Ca-Pd-Zn-Al compound CaPd₄Zn₂Al (No. 166) by r2SCAN meta-GGA => field gradient Vzz (Ca) -2.71 ×10²¹ V/m², field gradient's asymmetry (Ca) 0.00, quadrupole coupling size (Ca) 2.67 MHz, highest NQR line (Ca) 0.572 MHz, field gradient Vzz (Zn) 4.17 ×10²¹ V/m², field gradient's asymmetry (Zn) 0.00
LaAuAs (lanthanum gold arsenide) (No. 156) by r2SCAN meta-GGA => wavelength (dip in reflectance) 440 nm, reflectance (dip in reflectance) 39 %
C4H4MnN8O2 (P21/c) by r2SCAN+rVV10 => calculated band gap 1.10 eV
V₅GaC₂ (vanadium gallium carbide) (No. 71) by r2SCAN meta-GGA => plasma frequency 3.18 eV, rms Fermi velocity 3.38 ×10⁵ m/s, resistivity times mean free path 17.1 ×10⁻¹⁶ Ω m², lowest plasma frequency 2.43 eV, highest plasma frequency 3.57 eV, resistivity times mean free path along best axis 12.5 ×10⁻¹⁶ Ω m²
Rb₂PdSe₁₆ (rubidium palladium selenide) (No. 117) by r2SCAN+rVV10 => nearest neighbours (Se–Se) 2.36 Å, nearest neighbours (Pd–Se) 2.44 Å, nearest neighbours (Rb–Pd) 3.44 Å, nearest neighbours (Rb–Se) 3.86 Å
La₂Ir₄CuSi₃ (lanthanum iridium copper silicide) (No. 115) by r2SCAN meta-GGA => interband ε2 (3 eV) 12, interband ε2 (5 eV) 7.9
Ta₂Rh₅Ge (tantalum rhodium germanide) (No. 55) by r2SCAN meta-GGA => electrons per atom (filled shells, Ge 4p) 2.9, band centre from the Fermi level (filled shells, Ge 4p) -5.13 eV
ordered Mg₀.₆Zn₀.₄ (No. 136) by r2SCAN meta-GGA => absorption of a small sphere in water (400 to 700 nm) 6.4 μm²/μm³, absorption of a small sphere in water (700 to 1350 nm) 1.9 μm²/μm³
PrCoAl4 (Pmma) by r2SCAN meta-GGA => elastic constant (C44) 87.4 GPa, elastic constant (C55) 53.3 GPa, elastic constant (C66) 93.5 GPa
low clinoenstatite magnesium metasilicate by r2SCAN meta-GGA => bulk over shear modulus 1.48, longitudinal sound speed 8.30 km/s, transverse sound speed 4.95 km/s, mean sound speed 5.48 km/s, Debye temperature 747 K, minimum lattice thermal conductivity 2.1 W/(m K); vs expt.: MgSiO3 (Pbca): mean speed of sound 5.376 km/s (measured elastic constants); MgSiO3 (enstatite, Pbca): Debye temperature 734 K (298 K, from elastic constants); MgSiO3 (perovskite, Pnma): longitudinal speed of sound 10.94 km/s (298 K), transverse speed of sound 6.58 km/s (298 K)
Ba₂CuUO₆ (barium copper uranium oxide) (No. 139) by r2SCAN meta-GGA => electron mass (in the ab plane) 50 m_e
KBiMnBr₆ (potassium bismuth manganese bromide) (No. 163) by r2SCAN+U+rVV10 => energy above hull 21 meV/atom, density 4.23 g/cm³, formation energy with spin-orbit coupling -1.179 eV/atom
Sc₂WO₆ (scandium tungsten oxide) (No. 150) by r2SCAN meta-GGA => electron density of states mass 2.1 m_e, effective density of conduction states at 300 K 7.6e+19 per cm³, distance to the next conduction band 0.24 eV, hole mass 5.8 m_e, hole density of states mass 12 m_e, effective density of valence states at 300 K 1e+21 per cm³
MnIn₂Se₂S₂ (No. 160) by HSE06 hybrid DFT => calculated least direct gap 0.06 eV
GaSiAsS (No. 156) by r2SCAN+rVV10 => nearest neighbours (Ga–S) 2.34 Å, nearest neighbours (Si–As) 2.37 Å
La-Y-Cu-Al compound LaY₂Cu₂Al₇ (No. 166) by r2SCAN meta-GGA => resistivity times mean free path along worst axis 23.5 ×10⁻¹⁶ Ω m²